Within DFT (PBEsol), a neutral indium vacancy (V(In)) in Ag₉In₂Sn [P2/m] (24-atom host supercell, chemical potentials taken from the elemental phases) is found to have a ΔEf of 1.12 eV.
A-type yttrium(III) oxide was studied in MACE-MPA-0+D3(BJ) (machine-learned potential), where its average volume per atom equals 13.6 Å³ per atom. When Y2O3 (Ia-3) is measured, the volume is 14.89 Å³/atom (diffraction).
Y₃ScPt₄Bi₄ [P4̄3m] was studied in DFT (r2SCAN), where its VRH shear modulus G equals 46.69 GPa, its aggregate Young's modulus Y (VRH) equals 121.2 GPa, its highest phonon frequency at q = 0 for the cell used in the calculation equals 204.2 cm^-1, its energy relative to the composition-weighted average of YPtBi and ScPtBi in their F4̄3m forms equals 6.086 meV atom⁻¹, its Poisson's ratio from the Hill-averaged bulk and shear moduli equals 0.297 and its longitudinal acoustic velocity (polycrystalline average) equals 3.859 km s⁻¹.
Within PBE+D3(BJ), Sn substituting for Al (site 4 of 4) in Al4TeSe2S [P3m1] (under +0.75% of biaxial strain in the (0001) plane (on the ordered crystal's own axes), 25% Sn) is found to have a lattice parameter a of 3.799 Å, a c lattice constant of 16.33 Å, a mean distance between the dopant and its 4 nearest neighbours of 2.695 Å and a relative change in volume per atom of 0.525 %.
Within rev-vdW-DF2, a 2D sheet of PtTe [R3̄m] (1-layer) is found to have an electron work function of 4.82 eV.
Within DFT (PBEsol), a neutral Ag vacancy (next to 6 Ag, 2 Co and 4 Sb) in Co3Ag3Sb2 [P4mm] (32-atom cell) is found to have an average DOS within approximately ±0.4 eV of the Fermi level of 0.911 states/eV per atom, a spin polarization around the Fermi energy of -45.14 %, a total magnetization of the cell of 15.2 μB and a largest atomic spin magnetic moment of 1.714 μB.
Within PBE+D4, a neutral H interstitial in zinc-blende InP [F-43m] (32-atom cell) is found to have a theoretical largest gap near EF of 0.487 eV and a theoretical occupied-unoccupied gap of 0.000 eV. As measured, InP (F-43m) has a band gap of 1.3 eV (p-type).
Within DFT (PBE), neutral boron on the cobalt site (B(Co)) (14-fold site) in τ-Ti₃Co₂₀B₆ (29-atom simulation cell) is found to have an average DOS within approximately ±0.4 eV of the Fermi level of 1.033 states/eV per atom, a spin polarization around the Fermi energy of -42.57 % and a largest atomic spin magnetic moment of 1.234 μB.